orthorhombic ordered In₀.₈Ga₀.₂P₀.₈As₀.₂ [Imm2] by DFT (r2SCAN) => theoretical density 4.814 g/cm3, average nearest-neighbor distance 2.518 Å, a-axis length 4.133 Å, unit-cell edge length b 4.133 Å, lattice constant c 29.40 Å, ⟨d_NN⟩ (As site, 4-fold coordination) 2.608 Å
W2ReS5Te [Cm] by r2SCAN+D3(BJ) => theoretical density 8.033 g/cm3, average nearest-neighbor distance 2.416 Å, a-axis length 17.00 Å, unit-cell edge length b 3.195 Å, lattice constant c 6.639 Å, conventional-cell β 105.2 deg
trigonal Cs₃HF₂ [P3̄m1] by DFT (r2SCAN) => theoretical density 4.235 g/cm3, average nearest-neighbor distance 3.039 Å, a-axis length 4.316 Å, lattice constant c 10.64 Å, ⟨d_NN⟩ (Cs site, 6-fold coordination) 3.059 Å
TiSi3O8 [C2/m] by DFT (r2SCAN) => theoretical density 4.269 g/cm3, average nearest-neighbor distance 1.786 Å, a-axis length 8.535 Å, unit-cell edge length b 5.524 Å, lattice constant c 4.293 Å, conventional-cell β 90.89 deg
Li2Sr2PAs [P-6m2] by DFT (r2SCAN) => theoretical density 3.553 g/cm3, average nearest-neighbor distance 2.786 Å, a-axis length 4.426 Å, lattice constant c 8.127 Å, ⟨d_NN⟩ (Sr site, 12-fold coordination) 3.265 Å
rhombohedral CsLaS₂ [R3̄m] by DFT (PBEsol) => theoretical density 4.426 g/cm3, average nearest-neighbor distance 3.041 Å, a-axis length 4.285 Å, lattice constant c 23.78 Å, ⟨d_NN⟩ (La site, 6-fold coordination) 2.890 Å [experimental value: a = 4.303, c = 24.088 Å]
Sc2AgC [R-3m] by DFT (r2SCAN) => theoretical density 5.090 g/cm3, average nearest-neighbor distance 2.464 Å, a-axis length 3.381 Å, lattice constant c 20.74 Å, ⟨d_NN⟩ (Sc site, 3-fold coordination) 2.290 Å
β-HgS by DFT (PBEsol) => theoretical density 7.616 g/cm3, average nearest-neighbor distance 2.544 Å, a-axis length 5.876 Å, ⟨d_NN⟩ (S site, 4-fold coordination) 2.544 Å [experimental value: density = 7.73 g/cm³ (β (black), powder), a = 5.84 Å (β, zincblende, 298 K)]
rhombohedral ScNaS₂ [R3̄m] by DFT (r2SCAN) => theoretical density 2.205 g/cm3, average nearest-neighbor distance 2.565 Å, a-axis length 3.823 Å, lattice constant c 23.58 Å, ⟨d_NN⟩ (Na site, 2-fold coordination) 2.553 Å
monoclinic Hf₂ZrSnS₈ [C2/m] by r2SCAN+rVV10 => theoretical density 4.995 g/cm3, average nearest-neighbor distance 2.552 Å, a-axis length 11.81 Å, unit-cell edge length b 7.311 Å, lattice constant c 8.662 Å, conventional-cell β 133.0 deg
tetragonal SrMg₂Pb₂ [I4/mmm] by DFT (PBEsol) => theoretical density 6.101 g/cm3, average nearest-neighbor distance 3.073 Å, a-axis length 5.016 Å, lattice constant c 11.91 Å, ⟨d_NN⟩ (Pb site, 4-fold coordination) 2.959 Å
tetragonal BaMgRh₂N₂ [P4/mmm] by DFT (PBEsol) => theoretical density 6.190 g/cm3, average nearest-neighbor distance 2.128 Å, a-axis length 5.348 Å, lattice constant c 3.709 Å, ⟨d_NN⟩ (Ba site, 4-fold coordination) 2.674 Å